DFT results

crystal & symmetry & system & functional & remark & result & lab value \\
\hline
Sn$_2$Ir$_3$Sc$_2$ & R3m, rhombohedral & - & HSE06 & - & density of states within about 0.2 eV of the Fermi level 0.267 states/eV per atom & - \\
Bi$_3$Sc$_4$Te & Cmmm, orthorhombic & - & LDA & - & density of states within about 0.2 eV of the Fermi level 0.369 states/eV per atom & - \\
tetragonal CuSrO$_2$ & - & - & HISS & - & density of states within about 0.2 eV of the Fermi level 0.135 states/eV per atom & - \\
VAu$_3$NaTe$_4$ & P$\bar{4}$3m, cubic & - & rMS-RPBEl & - & density of states within about 0.2 eV of the Fermi level 0.327 states/eV per atom; spin polarisation near the Fermi level 87.67 %; largest spin moment on one atom 1.478 μB & - \\
PtCo$_2$La$_6$ & P$\bar{3}$1m, trigonal & - & LDA & - & density of states within about 0.2 eV of the Fermi level 1.040 states/eV per atom & - \\
AlMg$_2$Si$_2$ & Immm, orthorhombic & - & HSE06 & - & density of states within about 0.2 eV of the Fermi level 0.281 states/eV per atom & - \\
zirconium monotelluride & Fm$\bar{3}$m, cubic & - & r²SCAN & - & density of states within about 0.2 eV of the Fermi level 1.016 states/eV per atom; mean Fermi velocity 5.923 10⁵ m/s; shear modulus (Hill average) 29.02 GPa; Young's modulus (Hill average) 78.70 GPa; energy relative to the P-6m2 structure 429.7 meV/atom; Poisson's ratio (Hill average) 0.356 & - \\
Al$_2$V$_3$C$_2$N$_3$ & R3m, rhombohedral & on the lattice of V3Cr2C2N3 & r²SCAN & - & density of states within about 0.2 eV of the Fermi level 0.399 states/eV per atom & - \\
TaHfBa$_2$O$_6$ & P4/mmm, tetragonal & - & LDA (VWN) & - & density of states within about 0.2 eV of the Fermi level 0.224 states/eV per atom & - \\
ordered Hf$_{0.5}$Zr$_{0.5}$SiAs & P4mm, tetragonal & on the lattice of HfZrGe2As2 & LDA & - & density of states within about 0.2 eV of the Fermi level 0.377 states/eV per atom & - \\
SnMn$_3$ & Fm$\bar{3}$m, cubic & - & PBEsol+SOC & not the ground state & density of states within about 0.2 eV of the Fermi level 1.363 states/eV per atom; largest spin moment on one atom 3.144 μB; largest orbital moment on one atom, in size 0.016 μB & SnMn3 (P63/mmc): ordered moment 2.54 μB (single crystal, for Mn, single-crystal neutron diffraction at 300 K) \\
Hf4Ru3Co & Pmmm & on the lattice of Hf4Fe3Co & PBEsol & - & density of states within about 0.2 eV of the Fermi level 0.541 states/eV per atom & - \\